Calculations on I1 P1 Sr2 (R-3m, rhombohedral) with PET-OMAD yield a MLIP-predicted thermal pressure coefficient αK_T at 300 K of 1.89 MPa/K. Calculations on Mg2PN3 (Cmc21) with QSGW with the vertex yield an Eg (QSGW with vertex corrections) of 6.19 eV and a lowest direct QP bandgap (QSGW incl. vertex correction) of 6.93 eV. In the lab, it shows a band gap of 5.0 eV (powder, diffuse reflectance). Calculations on Ag2 Sn2 Sr1 (I4/mmm, tetragonal) with r2SCAN meta-GGA yield an atomic volume of 25.7 Å^3/atom. Measurements on Ag2 Sn2 Sr1 (I4/mmm) find a volume of 25.58 Å³/atom (diffraction). Calculations on In1 Se2 Y1 (R-3m, rhombohedral) with DD-r2SCANH with spin-orbit coupling yield a minimum direct energy gap less the fundamental gap with the dielectric-dependent hybrid DD-r²SCANH of 0.98 eV.